Computed values

## Li4Se3S [P3m1], +3.6% shear strain between [0001] and [11-20]
GGA-PBEsol results
computed bandgap: 0.2 eV

## rhombohedral As2S3Sb2Se3 [R3m]
LDA results
computed bandgap: 0.4 eV

## tetragonal Cu2GaInS4 [I-4], +0.75% [110] uniaxial strain
DD-RSH-CAM results
computed bandgap: 2.2 eV

## orthorhombic CN2Si [Pmn2_1], (001) in-plane biaxial strain of +2%
r²SCAN results
computed bandgap: 2.0 eV

## tetragonal CsRbTe [P4/nmm], (001) in-plane biaxial strain of +1.5%
DD-RSH-CAM results
computed bandgap: 3.7 eV

## rhombohedral CsPbBr3 (cesium lead bromide) [R-3c], (0001) in-plane biaxial strain of +3%
GW (G₀W₀@r2SCAN) results
computed bandgap: 3.4 eV

## cubic NbTa2 [Fd-3m], in the ZrTa2 lattice
rMS-RPBEl results
computed bandgap: 0.0 eV

## orthorhombic CuPt [Pmma]
HSE results
computed bandgap: 0.0 eV

## tetragonal AgI4In [I-4], pressurized to 3 GPa
PBEsol+D3(BJ) results
computed bandgap: 1.0 eV

## BaCa [P4/mmm]
HISS results
computed bandgap: 0.0 eV

## C54 Al2Ru, +0.75% [010] uniaxial strain
LAK results
computed bandgap: 0.3 eV
measured: unstrained Al2Ru (Fddd): band gap 0.3 eV (polycrystal, 95% dense, Arrhenius fit of resistivity above 500 K)

## monoclinic HOSeY [P2_1/m], (001) in-plane biaxial strain of -3%
HSE results
computed bandgap: 2.9 eV